Computed values

Within RPBE, magnesium germanium nitride (space group P3m1) is found to have an average volume per atom of 12.9 A^3/atom.
Bi2FeAlO6 (space group R3) (-0.75% biaxial strain in the (0001) plane) was studied in MACE-MPA-0 (machine-learned potential), where its average volume per atom equals 12.2 A^3/atom.
Within DFT (PBEsol), Ag3Co (space group Pmmm) is found to have an average volume per atom of 15.2 A^3/atom.
Al3Ga3Ni2Pt2 (space group Pm) (-1.5% (001) biaxial strain) was studied in DFT (PBE), where its average volume per atom equals 15.1 A^3/atom.
Within DFT (r2SCAN), Pd2CuIn (space group P-6m2) (at 4 GPa) is found to have an average volume per atom of 15.5 A^3/atom.
Within MACE-MPA-0 (machine-learned potential), HfN2V (space group Pmmn) is found to have an average volume per atom of 10.2 A^3/atom.
CuIPSb (space group P3m1) was studied in optB88-vdW, where its average volume per atom equals 25.2 A^3/atom.
Within rigid-ion Morse (force field), Ba2SrZr3O9 (space group P4/mmm) is found to have an average volume per atom of 14.6 A^3/atom.
Ge2N4Si (space group P21/m) (+1% (001) biaxial strain) was studied in MACE-MPA-0 (machine-learned potential), where its average volume per atom equals 12.1 A^3/atom.
As4MgSi2Zn (space group I-4) (uniaxial [110] strain of -1.2%) was studied in MACE-MPA-0 (machine-learned potential), where its average volume per atom equals 23.1 A^3/atom.
dicalcium germanide (space group Fm-3m) was studied in DFT (PBE), where its average volume per atom equals 31.3 A^3/atom. As measured, Ca2Ge (P63mc) has a volume of 31.39 Å³/atom (diffraction).
Within DFT (PBEsol), HPPb2 (space group P3m1) is found to have an average volume per atom of 22.7 A^3/atom.
2H-molybdenum(IV) telluride (uniaxial [11-20] strain of +2%) was studied in vdW-DF-cx, where its average volume per atom equals 25.7 A^3/atom. In the lab, unstrained MoTe2 (P63/mmc) shows a volume of 24.96 Å³/atom (diffraction).
S3Se2Sn5 (space group R-3m) was studied in DFT (PBEsol), where its average volume per atom equals 24.7 A^3/atom.
Within Stillinger-Weber (force field), zinc(II) sulfide (space group P3m1) (-3.6% (0001) biaxial strain) is found to have an average volume per atom of 19.2 A^3/atom. In experiments on unstrained ZnS (8-layer polytype, P63mc), the volume is 19.71 Å³/atom (diffraction).
MoSe4W (space group P-6m2) (-2.4% (0001) biaxial strain) was studied in DFT (LDA), where its average volume per atom equals 18.7 A^3/atom.